Computed values

- hexagonal TmNi4B (space group P6/mmm, hexagonal): DFT (PBE) unit-cell edge length a 4.929 Å, c 6.930 Å; vs experiment: a = 4.96, c = 6.917 Å (diffraction)
- cubic RbSrLaTeO6 (space group F-43m, cubic): HSE06@PBE computed minimum direct energy gap 4.949 eV
- cubic LiLu2Pt (space group Fm-3m, cubic): SCAN density of electronic states g(E) within roughly 0.2 eV on either side of the Fermi level 0.685 states/eV per atom, mean Fermi velocity ⟨v_F⟩ 3.257 10⁵ m/s
- K3LiO2 (space group Pn-3m): r2SCAN meta-GGA V/N 19.2 Å³/atom
- orthorhombic HfZr2Nb2N5 (space group Immm, orthorhombic), +3% isotropic strain within the (001) plane: DFT (PBEsol) V/N 11.6 Å³/atom
- monoclinic BaNi2Ga2O7 (space group C2/c, monoclinic): r2SCAN meta-GGA largest on-site spin moment 1.850 μ_B
- monoclinic Nb3W3Co6Ag (space group Cm, monoclinic): PET-OMat-S (machine-learned potential) softest optical mode frequency at q = 0 (negative if unstable) 68.59 cm^-1
- trigonal ordered InSe0.625S0.375 (space group P3m1, trigonal), sheared by +1.5% between the [1-100] and [11-20] axes: PBE+D3(BJ) average nearest-neighbor distance 2.605 Å, shortest Se–X distance (X in the first shell) 2.638 Å, d_max from Se to its first coordination shell 2.646 Å
- orthorhombic Ti3NiSi4 (space group Pmm2, orthorhombic), P = 16 GPa: RPBE density of electronic states g(E) within roughly 0.2 eV on either side of the Fermi level 0.629 states/eV per atom
- tetragonal GeSb2Se4 (space group I-4m2, tetragonal): DFT (PBE) E_f -0.16 eV per atom
- monoclinic Cd4HfSnO8 (space group P2/m, monoclinic): r2SCAN meta-GGA shortest Cd–X distance (X in the first shell) 2.250 Å, d_max from Cd to its first coordination shell 2.586 Å
- tetragonal ordered Ba0.5Sr0.5TiO3 (space group P4/mmm, tetragonal), P = 1.5 GPa: DFT (PBE) average electron effective mass 0.59 m₀
- hexagonal gallium monophosphide: DFT (PBE) (remark: doubtful) ε(0) 12.6; vs experiment: GaP (zincblende, F-43m): static permittivity = 11.1 (300 K)
- orthorhombic ordered In0.5Al0.5P0.5As0.5 (space group Pmm2, orthorhombic), uniaxial ε_[001] = +1%, ε_⊥ = 0: PET-OMAD-S (machine-learned potential) total energy per atom referenced to zero strain 0.692 meV atom⁻¹, uniaxial stress (tension positive) 0.926 GPa
- MnZnCo4O8 (space group F-43m): r2SCAN meta-GGA magnetic moment per atom 0.36 μ_B/atom
- LaYGeI2, sheet, +1.5% biaxial strain in its plane: r2SCAN meta-GGA harmonic average of the effective mass of holes over crystal directions 0.558 m₀, total energy per atom referenced to zero strain 3.670 meV atom⁻¹, average in-plane stress (tensile positive) 1.188 N/m
- AlNbAs2I2, freestanding sheet: DFT (PBEsol) computed band-gap energy 0.46 eV
- tetragonal TaMoC2 (space group P4/mmm, tetragonal): DFT (PBEsol) softest optical mode frequency at q = 0 (negative if unstable) 144.8 cm^-1
- rhombohedral Ti4Pt3NiGe4 (space group R3m, rhombohedral): r2SCAN meta-GGA V/N 16.9 Å³/atom
- monoclinic Sc5AlN6 (space group C2/m, monoclinic), ε_biax = -1.5% in the (001) plane, all other strains zero: DFT (PBEsol) average nearest-neighbor distance 2.155 Å, shortest N–X distance (X in the first shell) 2.095 Å, d_max from N to its first coordination shell 2.239 Å
- tetragonal Ca3BN3 (space group P4/mmm, tetragonal): DFT (PBEsol) V/N 14.3 Å³/atom; vs experiment: volume = 14.78 Å³/atom (diffraction)
- rhombohedral CdSnO3 (cadmium metastannate) (space group R32, rhombohedral), P = 5 GPa: PET-OMat-S (machine-learned potential) V/N 13.0 Å³/atom
- chalcopyrite BeSiAs2 (space group I-42d): HSE06@PBE computed minimum direct energy gap 1.682 eV
- rhombohedral Zn3InGaO6 (space group R3m, rhombohedral): DFT-LDA (remark: doubtful: it includes the strain energy of another functional's geometry) E_f -1.62 eV per atom